Ga₂Si₂O₇ [C2/m, monoclinic], -1.2% [001] uniaxial strain
functional: PBEsol
reciprocal of the direction-averaged inverse hole effective mass: 1.525 m₀
energy relative to the unstrained structure: 1.246 meV atom⁻¹
uniaxial normal stress (compression negative): -2.879 GPa

Ag₂VPO₆ [C2/m, monoclinic], (100) biaxial strain, ε = +2%
functional: HLE17
remark: doubtful
effective mass of electrons: 5.42 m₀

HfAuCuIn [F-43m, cubic], in the HfPdCuIn lattice
functional: LDA
remark: doubtful
mean Fermi velocity ⟨v_F⟩: 7.204 10⁵ m/s

AgFeRh4Al2 [P4/mmm]
functional: PBEsol
transverse sound velocity v_t of the polycrystalline aggregate: 2.855 km/s
θ_D from elastic constants: 398.8 K

Rb₃SbTe₄ [I-43m, cubic]
functional: BEEF-vdW
remark: without LO-TO splitting
highest Γ-point phonon frequency: 172 cm^-1

NbRu2Al [P4/mmm], P4/mmm order with 67% unlike pairs
functional: r²SCAN
calculated density: 9.190 g/cm^3
nearest-neighbor distance averaged over all atoms: 2.664 Å

Hg₄ZnSeTe₄ [Cm, monoclinic]
functional: PBEsol
bulk modulus B: 45 GPa

PtS [P4₂/mmc, tetragonal]
functional: LDA
average volume per atom: 18.0 Å³ per atom
measured: volume 18.36 Å³/atom (diffraction)

AgCu₂PS₄ [I-42m, tetragonal]
functional: PBEsol
E_f: -0.29 eV per atom

Hf₄Fe₄Cu₂Rh₂AlIn₃ [Fmm2, orthorhombic], (001) biaxial strain, ε = -1%
functional: PBEsol
magnetization M: 0.00 μB/atom

C₄Cl₆ [C2/m, monoclinic]
functional: rVV10
remark: doubtful
effective mass of electrons: 1.50 m₀

Sr₂CoAuIn₄ [Amm2, orthorhombic]
functional: MACE-MPA-0 (machine-learned potential)
modulus of rigidity (Hill average): 22.24 GPa
Young's modulus (Voigt–Reuss–Hill average): 57.29 GPa
Poisson's ratio (Voigt–Reuss–Hill average): 0.288
longitudinal wave velocity of the polycrystalline aggregate: 3.192 km/s
transverse sound velocity v_t of the polycrystalline aggregate: 1.742 km/s
θ_D from elastic constants: 197.3 K

C₇H₇NO₂S₄ [P2₁/c, monoclinic], under 2 GPa pressure
functional: HSE06+D3
a-axis lattice constant: 6.048 Å
lattice constant b: 3.850 Å
unit-cell parameter c: 39.55 Å
calculated density: 1.914 g/cm^3
nearest-neighbor distance averaged over all atoms: 1.254 Å
shortest bond length from S to its first coordination sphere: 1.707 Å
measured: C7H7NO2S4 (P21/c): a = 6.239, b = 3.993, c = 40.372 Å (100 K, synchrotron powder X-ray diffraction, on the paper's own axes)

MgAlB4 [P6/mmm]
functional: PET-MAD-S 1.6 (machine-learned potential)
average volume per atom: 8.8 Å³ per atom

RuTeCl [P-1, triclinic], ordered, space group P-1, 54% unlike pairs
functional: N12
remark: doubtful: it includes the strain energy of another functional's geometry
E − E(C2/m ordering): -46.40 meV atom⁻¹

C₁₂H₈AuN₅O₃ [C2, monoclinic], (001) biaxial strain, ε = +0.75%
functional: r2SCAN+D3(BJ)
average volume per atom: 11.3 Å³ per atom